PBE0@PBE run on trigonal Cd5HgS2Se4 [P3m1] finished: theoretical widest gap near the Fermi level = 1.754 eV, theoretical gap between filled and empty levels = 1.754 eV
rSCAN run on trigonal PbSiC2 [P3m1], (11-20)-oriented surface, 5.1 Å slab (remark: doubtful: it includes the strain energy of another functional's geometry) finished: surface energy = 0.91 J/m²
LDA run on rhombohedral NiZnSe2 [R-3m], (11-20)-oriented surface, 3.6 Å slab finished: theoretical band gap = 0.00 eV
PBEsol run on cubic ordered Al0.75Ga0.25N [Pm-3m], C replacing N (C(N)) (next to 6 Al), 1 out of 16 finished: lattice constant a = 4.109 Å, mean distance from the doped site to its 6 nearest neighbours = 2.054 Å, change in volume per atom = 1.020 %
PBE run on trigonal PbSi5Ge6 [P3m1] finished: lattice constant a = 4.041 Å, lattice constant c = 20.10 Å
PBE run on GaAlSb2 [R3m], (11-20) surface, 6.6 Å film finished: surface energy = 0.52 J/m²
AM05 run on trigonal ordered Si0.0625Ge0.9375 [P3m1], neutral vacancy on the Ge sublattice (V(Ge)) (site 9 of 15), 48-atom supercell (remark: doubtful) finished: net spin moment of the cell = 0.250 μB, largest spin moment on one atom = 0.036 μB
HSE06@PBE run on trigonal Ge2Si [P3m1] finished: theoretical smallest direct gap = 1.356 eV
PBE run on trigonal Na3S2O [P3] finished: volume = 19.9 Å³ per atom
PBE0@PBE run on Ba5Sr3Zn4S12 [Pm] finished: theoretical band gap = 3.89 eV
r2SCAN run on hexagonal NaPt3B [P6/mmm], neutral vacancy on the Na sublattice (V(Na)) (14-fold site), 30-atom supercell finished: mean outward shift of the defect site's first shell of neighbours = -0.050 Å, largest shift of a host atom = 0.428 Å
GW (G0W0@PBE) run on BiInS3 [Cm] finished: theoretical band gap = 1.77 eV [experimental value: BiInS3 (Pnma): band gap = 1.3 eV (film, 500 nm, optical absorption)]